Calculated properties

L10 PtPd by SOGGA => volume 14.5 Å³/atom
BP [R-3m] by DFT-LDA => theoretical band gap 0.67 eV [measured: BP (F-43m): band gap 2.2 eV (powder, optical spectroscopy)]
D019 MoCo₃ by r²SCAN+SOC => theoretical band gap 0.00 eV
KNaBa2Br6 [R3] by MACE-MPA-0+D3(BJ) (machine-learned potential) => formation energy -2.23 eV/atom
In4AlP5 [R3m] by r²SCAN => density 4.317 g/cm³, mean distance to the nearest neighbour 2.495 Å, lattice constant a 4.115 Å, lattice constant c 50.45 Å, mean distance from the P site to its 4 nearest neighbours 2.522 Å
NaHg₂GaS₄ [#121] by GGA-PBEsol (remark: doubtful) => mean electronic relative permittivity 7.282, long-wavelength refractive index (mean over directions) 2.699
Al₄N₃P [#121] by MACE-MPA-0 (machine-learned potential) => elastic constant C44 115.2 GPa, Poisson's ratio (Hill average) 0.286, Vickers hardness (empirical estimate) 11.65 GPa, longitudinal speed of sound in a polycrystal 9.338 km/s, transverse speed of sound in a polycrystal 5.109 km/s, elastic Debye temperature 726.9 K
SbNO [#81] by HSE => theoretical band gap 2.15 eV
BaPtGa3 [I4mm] by HSE => density of states within about 0.2 eV of the Fermi level 0.404 states/eV per atom
TaNb₅ [#65], on the lattice of TaMo5 by r²SCAN => lowest optical phonon at the zone centre (negative if imaginary) 142.9 cm⁻¹
Cr₂PtAu₅ [#139] by r²SCAN+rVV10 => formation energy -0.09 eV/atom
AgBGeO4 [I-4] by MACE-MPA-0+D3(BJ) (machine-learned potential) => elastic constant C44 24.27 GPa, Poisson's ratio (Hill average) 0.373, longitudinal speed of sound in a polycrystal 5.643 km/s, transverse speed of sound in a polycrystal 2.540 km/s, elastic Debye temperature 370.4 K
PdSi [Pm-3m] by r²SCAN => density 7.999 g/cm³, mean distance to the nearest neighbour 2.627 Å, lattice constant a 3.034 Å, mean distance from the Pd site to its 8 nearest neighbours 2.627 Å [measured: PdSi (MnP type, Pnma): density 7.693 g/cm³ (X-ray density)]
Li₃MgZn₆Al₂ [#160] by MACE-MPA-0 (machine-learned potential) => transverse speed of sound in a polycrystal 2.752 km/s, elastic Debye temperature 356.5 K
half-Heusler TiPdGe by PET-OMat-S (machine-learned potential) => longitudinal speed of sound in a polycrystal 5.414 km/s, transverse speed of sound in a polycrystal 2.788 km/s, elastic Debye temperature 357.1 K
Mg₂CdO₃ [#164], -0.8% biaxial strain in the (10-10) plane by revM11 => theoretical band gap 9.51 eV
SrSiAs2 [I-42d] by GGA-PBEsol => elastic Debye temperature 242.4 K
BaAuIn₃ [#107] by DFT-LDA => density of states within about 0.2 eV of the Fermi level 0.391 states/eV per atom
ScTeBr [#12] by MACE-MPA-0+D3(BJ) (machine-learned potential) => formation energy -1.44 eV/atom
Ga2TeSH2 [P1] by HSE06+D3(BJ) => theoretical band gap 2.24 eV
RhPdCuAl [#216], at 12 GPa by HSE => theoretical band gap 0.00 eV
ScIn₃ [#225] by HSE => density of states within about 0.2 eV of the Fermi level 0.599 states/eV per atom, mean Fermi velocity 8.099 10⁵ m/s
MnFe₂ZnN [#123], -1% biaxial strain in the (110) plane by GGA-PBEsol => lowest optical phonon at the zone centre (negative if imaginary) 174.0 cm⁻¹
Ca₂VAsO₇ [#8], +1% uniaxial strain along [100] by GGA-PBEsol => volume 14.5 Å³/atom